Computed values

Task: estimate the r²SCAN result for the Na_Si defect in Zr2Si (space group I4/mcm, no. 140) (1/8 substitution).
Answer: cell parameter a 6.643 angstrom, unit cell dimension c 5.387 angstrom, average nearest-neighbor distance at the 10-coordinate dopant site 2.900 angstrom and volumetric strain based on volume per atom 2.098 %

Q: What does GGA-PBEsol give for GdBiO4 (space group P2_1/c, no. 14)?
A: The cell parameter a is 7.739 angstrom, the cell length b is 5.482 angstrom, the unit cell dimension c is 7.752 angstrom, the crystal density is 8.742 g/cm³, the average nearest-neighbor distance is 2.126 angstrom and the ∠(a, c) of the conventional cell is 96.30 °.

Task: estimate the r²SCAN result for the P_S defect (site 2 of 3) in Hg2Zn4S3Se3 (space group P1, no. 1) (1/6 substitution).
Answer: cell parameter a 3.926 angstrom, cell length b 6.645 angstrom, unit cell dimension c 10.78 angstrom, average nearest-neighbor distance at the 4-coordinate dopant site 2.382 angstrom and volumetric strain based on volume per atom -0.146 %

Q: What does r²SCAN give for the Li_Si defect in TiSi2 (space group P3_212, no. 153) (1/18 substitution)?
A: The cell parameter a is 4.732 angstrom, the unit cell dimension c is 6.563 angstrom, the average nearest-neighbor distance at the 10-coordinate dopant site is 2.715 angstrom and the volumetric strain based on volume per atom is 1.050 %.

Q: What does r²SCAN give for the Si_In defect in ordered In0.25Ga0.25Al0.5Sb (space group I-4, no. 82) (1/5 substitution)?
A: The cell parameter a is 6.246 angstrom, the unit cell dimension c is 12.52 angstrom, the average nearest-neighbor distance at the 4-coordinate dopant site is 2.646 angstrom and the volumetric strain based on volume per atom is -0.283 %.

Q: What does r²SCAN give for Tl3TaS4 (space group I-43m, no. 217)?
A: The cell parameter a is 7.746 angstrom.
Experimentally, it has a = 7.67 Å (diffraction).

Q: What does r²SCAN give for MoPO5 (space group P4/n, no. 85)?
A: The cell parameter a is 6.207 angstrom and the unit cell dimension c is 4.233 angstrom.
Experiment gives MoPO5 (P4/n) a = 6.177, c = 4.293 Å.

Task: estimate the r²SCAN result for the Zn_Ga defect (site 1 of 3) in Ga3Al4N7 (space group Cm, no. 8) (1/6 substitution).
Answer: cell parameter a 13.70 angstrom, cell length b 3.120 angstrom, unit cell dimension c 7.679 angstrom, average nearest-neighbor distance at the 4-coordinate dopant site 2.001 angstrom and volumetric strain based on volume per atom 0.366 %